Simulation summary

At the LDA level, In4P3Sb in Pmm2 shows a volume of 26.7 Å³/atom.
At the r2SCAN level, Cl3Cs2IPb in I4mm shows a volume of 42.4 Å³/atom.
At the PBEsol+D3(BJ) level, C3GeSi4 in P-43m (-3% biaxial strain in the (001) plane) shows a volume of 12.0 Å³/atom.
At the HSE06 level, CaGe2IrRu in I-4m2 shows a volume of 17.9 Å³/atom.
According to MACE-MPA-0 (machine-learned potential), Cd2HgMgSe4 in Pmm2 has a volume of 29.7 Å³/atom.
According to PBEsol, AgC2Cu2LiY4 in I4/mmm has a volume of 18.4 Å³/atom.
At the r2SCAN+SOC level, HfZrCN in I41md shows a volume of 12.3 Å³/atom.
At the LDA level, Pb7S5Se2 in R-3m shows a volume of 25.2 Å³/atom.
Experimentally, unstrained CaGe2O5 (P1) has a volume of 11.28 Å³/atom (diffraction). At the r2SCAN level, titanite-type CaGe2O5 in C2/c (+1% biaxial strain in the (001) plane) shows a volume of 11.6 Å³/atom.
According to SOGGA, ordered In0.25Ga0.75Sb0.75As0.25 in Pmm2 (+1.5% uniaxial strain along [100]) has a volume of 28.2 Å³/atom.
At the PBEsol level, AsIr4Sb3Se4 in R3 shows a volume of 19.2 Å³/atom.
According to r2SCAN, Al4SnO8 in C2/m has a volume of 10.6 Å³/atom.